DFT results

At the BEEF-vdW level, neutral Vac(W) (site 2 of 2) in TiNb₂WC₂ in Pm (24-atom supercell, referenced to the pure elements) (remark: doubtful: it includes the strain energy of another functional's geometry) shows a formation energy of 4.34 eV. At the r2SCAN meta-GGA level, Mg(Ag) in La₄AgZn₃ in P4/mmm (1 of 4 replaced) shows a lattice constant a of 3.784 Å, a lattice constant c of 15.00 Å, a mean distance from the doped site to its 8 nearest neighbours of 3.434 Å and a change in volume per atom of 0.170 %. At the PET-OMat-S (machine-learned potential) level, LaNiCuSi2 in P4/nmm shows a formation energy of -0.69 eV/atom. According to r2SCAN meta-GGA, Ni(Ag) (next to 6 Al and 3 Y) in YAgAl in P31m (1 of 9 replaced) has a substitution energy of -0.69 eV. According to SevenNet-0 (machine-learned potential), the (001) surface of LiGdO2 in Pnma (7.9 Å film) has a surface energy of 1.65 J/m2. At the GGA-PBEsol level, neutral Vac(Nb) in a sheet of PtNb₂S₆ (27-atom supercell) shows a work function of 5.14 eV. At the HSE06 hybrid DFT level, neutral Vac(O) in CaC₄O₄ in I4₁/amd (36-atom supercell) shows a calculated widest gap near the Fermi level of 2.942 eV and a calculated gap between filled and empty levels of 2.942 eV. At the HSE12+SOC level, a two-dimensional (2D) nanosheet of ZnSbI in Cmcm (2 layers thick) shows an electron affinity of 3.80 eV. At the HISS level, As(Cu) in roquesite (CuInS₂) (1 of 8 replaced) shows a calculated widest gap near the Fermi level of 1.538 eV and a calculated gap between filled and empty levels of 1.538 eV. As measured, undoped CuInS2 (I-42d) has a band gap of 1.39 eV (powder, diffuse reflectance). At the GGA-PBEsol level, Cs₂HfBr₅I in I4mm shows a volume of 36.4 Å³/atom. At the vdW-DF3-opt2 level, Ta₃MoSi₂ in Fmm2 (remark: doubtful: it includes the strain energy of another functional's geometry) shows a formation energy of -0.45 eV/atom. At the GGA-PBEsol level, B19 TiAu(100) surface (13.8 Å thick) shows a density of states within about 0.2 eV of the Fermi level of 1.183 states/eV per atom, a spin polarisation near the Fermi level of 1.31 % and a largest spin moment on one atom of 0.753 μB.